Simulation summary

CO3Pb [R3m, #160] / r2SCAN+rVV10 / V/N: 12.8 Å³ per atom; vs experimental value: CO3Pb (Pnma): volume = 13.54 Å³/atom (diffraction)
N2S2SeY4 [C2/m, #12] / HSE06 / calculated E_g: 2.27 eV